Calculated properties

Within r²SCAN+U, K4U3O10 [Cmmm] is found to have an atomic volume of 17 Å3/atom.
CsHgIBr2 [P2_1/m] was studied in r²SCAN+rVV10, where its atomic volume equals 37 Å3/atom.
Cs2La2Ti3O10 [Fmm2] was studied in r2SCAN, where its atomic volume equals 15 Å3/atom.
La4FeSn8 [Pmm2] was studied in r2SCAN, where its atomic volume equals 28 Å3/atom.
Na3YU2Te6 [C2/m] was studied in r²SCAN+rVV10, where its atomic volume equals 32 Å3/atom.
AgBiGeTe3 [P2_1/m] was studied in r²SCAN+rVV10, where its atomic volume equals 29 Å3/atom.
Na4Zr2Ge3O12 [R-3c] was studied in r2SCAN, where its atomic volume equals 14 Å3/atom. Experiment gives Na4Zr2Ge3O12 (R-3) a volume of 13.77 Å³/atom (diffraction).
KLi2SiF8 [P-1] was studied in r2SCAN, where its atomic volume equals 12 Å3/atom.
Within r2SCAN, Ta2SnB [P6_3/mmc] is found to have an atomic volume of 16 Å3/atom.
Within r2SCAN, FeRh4Ge2 [R-3m] is found to have an atomic volume of 14 Å3/atom.
Within r2SCAN, CaInAl [Pnma] is found to have an atomic volume of 25 Å3/atom.
Ba2SnRuO6 [Fm-3m] was studied in r2SCAN, where its atomic volume equals 14 Å3/atom.